{"compound": "InN", "space_group": "F-43m", "method": "DFT (PBEsol)", "volume per atom [Å^3/atom]": 15.5, "experiment": "InN (P63mc): volume 15.39 Å³/atom (diffraction)"}
{"compound": "zinc-blende ZnSe", "system": "+1.5% uniaxial strain along [110]", "method": "DFT (r2SCAN)", "volume per atom [Å^3/atom]": 22.9, "experiment": "unstrained ZnSe (F-43m): volume 22.76 Å³/atom (diffraction)"}
{"compound": "tetragonal Ca4AsPO", "space_group": "I4mm", "method": "PET-OMat-S+D3(BJ) (machine-learned potential)", "volume per atom [Å^3/atom]": 21.7}
{"compound": "tetragonal ordered ZnSn0.5Si0.5As2", "space_group": "I-42m", "system": "at 1.5 GPa", "method": "r2SCAN+SOC", "volume per atom [Å^3/atom]": 22.8}
{"compound": "NICl", "space_group": "P-1", "method": "vdW-DF-cx", "volume per atom [Å^3/atom]": 27.6}
{"compound": "orthorhombic ordered In0.25Al0.75P0.75Sb0.25", "space_group": "Pmm2", "system": "-3% biaxial strain in the (001) plane", "method": "DFT (r2SCAN)", "volume per atom [Å^3/atom]": 23.1}
{"compound": "tetragonal ordered Cd0.4Hg0.4Zn0.2S", "space_group": "I-4m2", "system": "-1% biaxial strain in the (001) plane", "method": "Stillinger-Weber (force field)", "volume per atom [Å^3/atom]": 23.6}
{"compound": "trigonal CrNbWN3", "space_group": "P3m1", "method": "r2SCAN+rVV10", "remark": "not the ground state; doubtful", "volume per atom [Å^3/atom]": 9.7}
{"compound": "tetragonal LiGaS2", "space_group": "I-42d", "method": "PET-MAD-S 1.6+D3(BJ) (machine-learned potential)", "volume per atom [Å^3/atom]": 19.6, "experiment": "LiGaS2 (Pna21): volume 19.90 Å³/atom (diffraction)"}
{"compound": "cubic Y3HfO", "space_group": "Pm-3m", "method": "OFR2", "volume per atom [Å^3/atom]": 21.9}
{"compound": "orthorhombic ScGa2N3", "space_group": "Cmc21", "method": "PET-OMAD-S+D3(BJ) (machine-learned potential)", "volume per atom [Å^3/atom]": 12.0}
{"compound": "cubic ScAgZn2", "space_group": "Fm-3m", "method": "DFT (PBEsol)", "volume per atom [Å^3/atom]": 15.9}